Within r2SCAN, Fe2AgF6 (P42nm) is found to have a maximum local spin moment of 4.150 μB.
Within r2SCAN, HgCd₄Te₅ (Imm2, No. 44) (+1.5% [100] uniaxial strain) is found to have a lattice parameter a of 4.714 Å, a unit cell dimension b of 23.21 Å, a unit-cell edge length c of 6.488 Å, a theoretical density of 6.029 g/cc, a mean distance to the closest neighbouring atom of 2.842 Å and a minimum first-shell coordination distance d_min of Cd of 2.840 Å.
Sc₄Y₃N₇ (R-3m, No. 166) (R-3m site ordering, fraction of unlike pairs = 14%) was studied in PBEsol, where its calculated band gap equals 0.00 eV.
Al₃AgLa (I4mm, No. 107) was studied in LDA, where its near-Fermi-level density of states (DOS, window half-width ≈ 0.2 eV) equals 0.283 states/eV per atom.
AlGaSb₂ (Cm, No. 8) (+2.4% [100] uniaxial strain) was studied in HSE06@PBE, where its calculated band gap equals 1.12 eV.
thortveitite-type In2Ge2O7 (C2/m) (at 1.5 GPa) was studied in r2SCAN, where its calculated min. direct gap equals 2.766 eV. In experiments on In2Ge2O7 (C2/m) at ambient pressure, the band gap is 4.43 eV.
Within LDA, Hg₅S₃Se₂ (R3m, No. 160) is found to have a formation energy of -0.24 eV per atom.
Ni₃IrSi₄ (Pm, No. 6) was studied in LDA (remark: doubtful: it includes the strain energy of another functional's geometry), where its formation energy equals -0.62 eV per atom.
HfSi₃C₄ (P3m1, No. 156) was studied in SevenNet-0 (machine-learned potential) (remark: doubtful: the cell is unstable against strain in DFT), where its elastic stiffness coefficient c44 equals 52.68 GPa.
Within r2SCAN, Mo₄S₇Se (Cm, No. 8) is found to have a calculated band gap of 0.94 eV.
Within HSE06@PBE, GeSi₂O₆ (C2, No. 5) ((001) biaxial strain, ε∥ = +2%, ε⊥ = 0) is found to have a calculated min. direct gap of 6.605 eV.
Within PBEsol, AuRbSe (Cmcm, No. 63) (under biaxial strain of +4.5% in the (001) plane) is found to have a strain energy of 9.007 meV atom⁻¹ and a direction-averaged in-plane stress σip (positive for tension) of 0.900 GPa.
Pt₇Co₆Fe (P4/mmm, No. 123) (under biaxial strain of -1.5% in the (001) plane) was studied in PBE, where its strain component in the direction normal to (001) equals 1.626 %.
FeMnSr₂O₆ (Fm-3m, No. 225) (under an applied pressure of 5 GPa) was studied in PBE, where its mean atomic volume equals 11.1 Å³ per atom.
Within PBEsol, B2 AlCo (Pm-3m, No. 221) (remark: without LO-TO splitting) is found to have an ω_max(Γ) of 340 cm⁻¹.
Within PET-MAD-S 1.6 (machine-learned potential), ZrSiSe (P4/nmm, No. 129) is found to have a mean atomic volume of 18.8 Å³ per atom. In the lab, it shows a volume of 18.30 Å³/atom (diffraction).